Computed values

GGA-PBEsol gives rubidium cesium niobium sulfide (Rb2CsNbS4) [I-42m] an atomic volume of 40.0 Å³/atom.

HSE06 predicts that intermetallic TiMo2 [P4/nmm] has a computed band gap of 0.00 eV.

Measurements on HfGeO4 (I41/a) find a volume of 10.34 Å³/atom (diffraction). SevenNet-0+D3(BJ) (machine-learned potential) predicts that hafnium germanate [I-4m2] has an atomic volume of 12.5 Å³/atom.

GGA-PBEsol gives F1 H2 Li3 [P-3m1] a C13 of 10.91 GPa, a C33 of 116.5 GPa, a C44 of 41.16 GPa, a polycrystalline Poisson's ratio ν (Hill average) of 0.130, a polycrystalline longitudinal elastic wave velocity vl of 8.618 km s⁻¹ and a polycrystalline shear wave velocity of 5.622 km s⁻¹.

AM05 gives intermetallic V2Ru3 [I4/mmm] (remark: doubtful: it includes the strain energy of another functional's geometry) a heat of formation of -0.14 eV/atom.

GGA-PBEsol gives As1 B5 P1 Sb3 [R3m] (+0.75% biaxial strain in the (10-10) plane) a total energy per atom referenced to zero strain of 1.598 meV atom⁻¹ and an average in-plane stress (tensile positive) of 2.150 GPa.

AK13 gives In2Al2P3As [R3m] (+1.5% biaxial strain in the (0001) plane) a computed Eg^dir of 1.891 eV.

LDA (VWN) predicts that As1 Ba1 O6 Os1 [P312] (remark: not the ground state) has a net magnetic moment μ of 0.17 Bohr magnetons per atom.

PET-OMat-S (machine-learned potential) gives ordered W0.5Mo0.5Si [P21/m] an atomic volume of 14.3 Å³/atom.

r²SCAN predicts that Gd1 O4 Sb1 [P2/c] has a computed band gap of 2.96 eV.

WC predicts that dihafnium nitride [I41/amd] (remark: doubtful: it includes the strain energy of another functional's geometry) has a heat of formation of -1.49 eV/atom.

DD-RSH-CAM gives indium aluminum oxide (InAlO3) [R3c] a computed Eg^dir of 5.328 eV.

GGA-PBEsol predicts that Hf4InB2P [P-6m2] (remark: without LO-TO splitting) has a maximum zone-center phonon frequency (no LO-TO splitting) of 568 cm⁻¹.

HSE06 predicts that Cd2 S1 Se3 Zn2 [Amm2] has a computed band gap of 1.85 eV.

PET-OMat-S (machine-learned potential) predicts that Nb2Ge3 [I4/mmm] has an arithmetic mean of the Voigt and Reuss shear moduli of 60.75 GPa, a VRH-averaged elastic modulus E of 158.1 GPa, a C11 of 178.6 GPa, a C12 of 101.5 GPa, a C13 of 102.2 GPa and a C33 of 235.2 GPa.

SG4 gives intermetallic SrPd2Al3 [P6/mmm] an atomic volume of 18.5 Å³/atom.

SevenNet-0 (machine-learned potential) gives Cs2NaCdF6 [Fm-3m] an incompressibility of 31 GPa.

r2SCAN+D3(BJ) gives silver copper indium sulfide (AgCu2InS4) [I-42m] (remark: doubtful: it includes the strain energy of another functional's geometry) a heat of formation of -0.41 eV/atom.

SevenNet-0 (machine-learned potential) predicts that F4 O2 Rb2 Te1 [I4/m] has an atomic volume of 21.0 Å³/atom.

N12 predicts that SrSiF6 [Fm-3m] has an atomic volume of 16.9 Å³/atom.

MACE-MPA-0 (machine-learned potential) predicts that lutetium silver gallium sulfide (LuAg2GaS4) [I-4] has a C44 of 17.53 GPa, a polycrystalline Poisson's ratio ν (Hill average) of 0.382, a polycrystalline longitudinal elastic wave velocity vl of 3.628 km s⁻¹, a polycrystalline shear wave velocity of 1.583 km s⁻¹ and a θD from the mean sound velocity of 183.7 K.

SOGGA11 gives intermetallic AuAg3In2 [Pm] an atomic volume of 20.2 Å³/atom.

vdW-DF2 gives calcium metatantalate [C2/m] a me* of 1.33 m_0.

LDA gives nickel carbodiimide [R-3m] (-4.5% biaxial strain in the (0001) plane, other dimensions held) a net magnetic moment μ of 0.00 Bohr magnetons per atom.